Simulation summary

crystal  space group  case  functional  remark  result  observed
InGa2NAsP  Pm, no. 6  Pm configuration, 67% heteroatomic pairs  DFT (r2SCAN)  -  formation energy -0.32 eV/atom  -
IAtCl2  P-1, no. 2  -  r2SCAN+D4  -  formation energy -0.38 eV/atom  -
Mg2Lu2O5  P63/mmc  -  DFT (r2SCAN)  -  hole mass (harmonic mean over directions) 1.637 m_e; median energy of the optical transitions 9.711 eV  -
LiVSe2  R3m, no. 160  -  DFT (LDA)  without LO-TO splitting  highest zone-center phonon 370 cm-1  -
Cu2CdSiTe3S  Pc  -  DFT (r2SCAN)  -  volume 25.6 Å³/atom  -
Mn2NiAl2B2  Cmmm, no. 65  -  SevenNet-l3i5 (machine-learned potential)  -  formation energy -0.58 eV/atom  -
CdSnCl6  P312, no. 149  -  hybrid DFT (HSE06)  -  theoretical band gap 2.83 eV  -
WO2  I41/amd, no. 141  -  DFT (PBEsol)  -  density 11.16 g/cm³; mean distance to the nearest neighbour 1.983 Å; lattice constant a 3.964 Å; lattice constant c 8.177 Å; mean distance from the W site to its 4 nearest neighbours 1.983 Å  WO2 (monoclinic, P21/c): density = 10.82 g/cm³ (X-ray density)
Zn2InSn2  I4/mmm, no. 139  -  hybrid DFT (HSE06)  -  volume 23.9 Å³/atom  -
Mg4Sn3GeN8  P1, no. 1  -  DFT (r2SCAN)  -  theoretical smallest direct gap 1.920 eV  -
AgAu3In4O8  Imm2, no. 44  -  HLE17  -  electron effective mass 0.37 m_e  -
CaInZnSi2  I-4m2  -  DFT (PBEsol)  -  formation energy -0.13 eV/atom  -
PdNiGe2  P21/m, no. 11  under uniaxial strain of -2.4% in the [001] direction  hybrid DFT (HSE06)  -  density of states within about 0.2 eV of the Fermi level 0.234 states/eV per atom; energy relative to the unstrained cell 2.532 meV/atom; uniaxial stress, positive in tension -2.396 GPa  -
Bi2Se2Te  I4/mmm, no. 139  -  hybrid DFT (HSE06)  -  theoretical band gap 0.00 eV  Bi2Se2Te (alloy, R-3m): band gap = 0.25 eV (ARPES at 10-80 K)
CH3Cl  Cmc21, no. 36  -  r2SCAN+D3(BJ)  -  formation energy -0.33 eV/atom  -
ZrTiV3Co  R3m, no. 160  -  hybrid DFT (HSE06)  -  volume 14.7 Å³/atom  -